Ti3NbFe [C2/m], at 2 GPa
functional: DFT (PBEsol)
near-Fermi-level density of states (DOS, window half-width ≈ 0.2 eV): 1.016 states/eV per atom

trigonal Mn₂Pd₃Ge [P3̄m1, trigonal], P = 6 GPa
functional: r2SCAN+SOC
near-Fermi-level density of states (DOS, window half-width ≈ 0.2 eV): 0.396 states/eV per atom
maximum local spin moment: 4.107 Bohr magnetons
largest orbital moment magnitude on any atom: 0.017 Bohr magnetons

LaIrAs [I41md], -4.5% uniaxial strain along [100]
functional: v2-sregTM
remark: doubtful: the average over energy may be far from the value at the Fermi level itself, and can even change the other way
near-Fermi-level density of states (DOS, window half-width ≈ 0.2 eV): 0.540 states/eV per atom

orthorhombic TaCo [Cmcm, orthorhombic]
functional: OFR2
near-Fermi-level density of states (DOS, window half-width ≈ 0.2 eV): 0.485 states/eV per atom
average electron speed at the Fermi level: 2.848 10⁵ m/s

alpha-quicksilver
functional: DFT-LDA
near-Fermi-level density of states (DOS, window half-width ≈ 0.2 eV): 0.322 states/eV per atom

monoclinic Nb₂SnS₆ [C2/m, monoclinic]
functional: rVV10
near-Fermi-level density of states (DOS, window half-width ≈ 0.2 eV): 0.479 states/eV per atom

cubic MgV₃N [Pm3̄m, cubic], at the lattice parameters of MgTi₃N
functional: DFT (PBEsol)
near-Fermi-level density of states (DOS, window half-width ≈ 0.2 eV): 1.228 states/eV per atom
spin polarization P close to the Fermi level: -5.00 %
polycrystalline shear modulus in the Voigt-Reuss-Hill approximation: 29.62 GPa
VRH-averaged elastic modulus E: 80.69 GPa
elastic modulus C11: 116.9 GPa
elastic modulus C12: 87.79 GPa

orthorhombic Fe₃Ni [Cmmm, orthorhombic]
functional: SCAN
near-Fermi-level density of states (DOS, window half-width ≈ 0.2 eV): 0.707 states/eV per atom
average electron speed at the Fermi level: 3.926 10⁵ m/s
spin polarization P close to the Fermi level: -55.05 %
maximum local spin moment: 2.727 Bohr magnetons

Lu3Al7 [Cmmm]
functional: DFT (PBEsol)
near-Fermi-level density of states (DOS, window half-width ≈ 0.2 eV): 0.583 states/eV per atom

orthorhombic AlB₄P₄Sb [Imm2, orthorhombic]
functional: r2SCAN meta-GGA
near-Fermi-level density of states (DOS, window half-width ≈ 0.2 eV): 0.022 states/eV per atom

monoclinic Ca₂PdIr₃Ge₂P₂ [C2, monoclinic]
functional: DFT (PBEsol)
near-Fermi-level density of states (DOS, window half-width ≈ 0.2 eV): 0.471 states/eV per atom

tetragonal FeRh₂Ga₃ [P4/mmm, tetragonal]
functional: WC
near-Fermi-level density of states (DOS, window half-width ≈ 0.2 eV): 0.428 states/eV per atom

Ta2NbIr3In3 [Amm2]
functional: DFT (PBEsol)
near-Fermi-level density of states (DOS, window half-width ≈ 0.2 eV): 0.420 states/eV per atom

trigonal CaInVF₆ [P312, trigonal], +2% strain along the [0001] axis, no transverse cell relaxation
functional: DFT (PBEsol)
near-Fermi-level density of states (DOS, window half-width ≈ 0.2 eV): 0.909 states/eV per atom
spin polarization P close to the Fermi level: 100 %
maximum local spin moment: 1.853 Bohr magnetons
energy difference ΔE with respect to the unstrained lattice: -0.001 meV atom⁻¹
stress along the uniaxial loading direction (positive for tension): 0.513 GPa

tetragonal Pt₃Ni [P4/mmm, tetragonal], [001] axis strained uniaxially by +0.8%
functional: AM05
near-Fermi-level density of states (DOS, window half-width ≈ 0.2 eV): 1.571 states/eV per atom
average electron speed at the Fermi level: 3.174 10⁵ m/s
spin polarization P close to the Fermi level: -23.66 %
maximum local spin moment: 0.742 Bohr magnetons

tetragonal Hf₄MnCu [P4/mmm, tetragonal], [100] axis strained uniaxially by +0.5%
functional: DFT (PBEsol)
near-Fermi-level density of states (DOS, window half-width ≈ 0.2 eV): 1.282 states/eV per atom
spin polarization P close to the Fermi level: -19.75 %
maximum local spin moment: 0.357 Bohr magnetons
energy difference ΔE with respect to the unstrained lattice: 0.201 meV atom⁻¹
stress along the uniaxial loading direction (positive for tension): 0.793 GPa

rock-salt ZrN [Fm-3m]
functional: DFT (PBEsol)
near-Fermi-level density of states (DOS, window half-width ≈ 0.2 eV): 0.325 states/eV per atom
average electron speed at the Fermi level: 10.38 10⁵ m/s
polycrystalline shear modulus in the Voigt-Reuss-Hill approximation: 161.9 GPa
VRH-averaged elastic modulus E: 404.9 GPa
elastic modulus C11: 589.5 GPa
elastic modulus C12: 110.1 GPa
lab value: shear modulus 153 GPa (rock salt, average shear modulus), Young's modulus 495 GPa (fcc), C11 471 GPa (295 K, neutron scattering), C12 88 GPa (295 K, neutron scattering)

orthorhombic Ni₂Se [Cmcm, orthorhombic], +2% strain along the [001] axis, no transverse cell relaxation
functional: r2SCAN+rVV10
near-Fermi-level density of states (DOS, window half-width ≈ 0.2 eV): 1.048 states/eV per atom
energy difference ΔE with respect to the unstrained lattice: 2.154 meV atom⁻¹
stress along the uniaxial loading direction (positive for tension): 2.250 GPa

tetragonal Al₅N₂P₂Sb [I4̄m2, tetragonal]
functional: revTPSS
remark: doubtful
near-Fermi-level density of states (DOS, window half-width ≈ 0.2 eV): 0.154 states/eV per atom

trigonal Hf₂ZrSe₃Te₃ [P3m1, trigonal]
functional: r2SCAN+rVV10
near-Fermi-level density of states (DOS, window half-width ≈ 0.2 eV): 0.166 states/eV per atom

rhombohedral CoCu₂Ti₄ [R3̄m, rhombohedral]
functional: DFT (PBEsol)
near-Fermi-level density of states (DOS, window half-width ≈ 0.2 eV): 1.097 states/eV per atom

Zr2N2Te [P-3m1], +0.75% uniaxial strain along [11-20]
functional: r2SCAN meta-GGA
near-Fermi-level density of states (DOS, window half-width ≈ 0.2 eV): 0.107 states/eV per atom
energy difference ΔE with respect to the unstrained lattice: 0.486 meV atom⁻¹
stress along the uniaxial loading direction (positive for tension): 1.317 GPa

tetragonal CoNi [P4/nmm, tetragonal]
functional: DFT-LDA
near-Fermi-level density of states (DOS, window half-width ≈ 0.2 eV): 1.203 states/eV per atom
average electron speed at the Fermi level: 2.796 10⁵ m/s
spin polarization P close to the Fermi level: -70.03 %
maximum local spin moment: 1.612 Bohr magnetons
lab value: CoNi (alloy, Fm-3m): ordered moment 1.8 μB (for Co, neutron diffuse scattering)

rhombohedral Mg₂Be₂ZnTe₅ [R3m, rhombohedral]
functional: HSE06 hybrid DFT
near-Fermi-level density of states (DOS, window half-width ≈ 0.2 eV): 0.144 states/eV per atom